AlSc3N4 (Pm-3m) / PBEsol / volumetric mass density 4.263 g/cm^3 / ⟨dNN⟩ 2.197 Å / lattice parameter a 4.395 Å / mean separation ⟨d⟩ between scandium and its 6 closest neighbors 2.197 Å / mean separation ⟨d⟩ between aluminum and its 6 closest neighbors 2.197 Å
Nb3TaC4 (P-6m2) / RPBE / DOS within ~0.4 eV of EF 0.390 states/eV per atom
(001)-oriented Cu5Ni surface (P2/m), 12.5-Å-thick slab / PBE / vacuum work function 4.79 eV
Ag3PS4 (Pmn21), (100) surface, 11.3 Å film / LAK / electron affinity χ 3.51 eV
(11-20)-oriented AlInPAs surface (R3m), 4.1-Å-thick slab / WC (remark: doubtful: it includes the strain energy of another functional's geometry) / surface formation energy 0.65 J m-2
ZnSiH6 (Imma), neutral silicon vacancy defect, calculated in a cell of 32 atoms / B3LYP / calculated widest DOS gap near the Fermi level EF 2.945 eV / calculated HOMO-LUMO energy gap ΔEHL 2.945 eV
PdHfO3 (R-3), (11-20) surface, 5.5 Å film / PBEsol (remark: doubtful: the cells may differ in a second way, such as a distortion that only some of them made, so their differences needn't come from the stated change) / electron affinity χ 5.07 eV
(100)-oriented monoclinic gallium(III) oxide surface, 12.1-Å-thick slab / PBE / electron affinity χ 5.00 eV [expt.: electron affinity = 4 eV (single crystal, (100) face, photoemission spectroscopy)]
BaSrTiZrO6 (F-43m), N substituting for O, 16.7% N / PBE0 (remark: doubtful) / calculated widest DOS gap near the Fermi level EF 1.310 eV
diamond-cubic Ge (Fd-3m), (001) surface, 4.3 Å film, hydrogen-capped / MACE-MPA-0 (machine-learned potential) / excess energy per unit surface area vs. the bulk and free H2 molecules 0.570 J m-2
FeSb2 (Pnnm), (010) surface, 9.6 Å film / PBEsol (remark: doubtful) / vacuum work function 4.67 eV
(010)-oriented CdMg4O5 surface (Immm), 6.6-Å-thick slab / PBE+D3 (remark: doubtful: it includes the strain energy of another functional's geometry) / surface formation energy 1.17 J m-2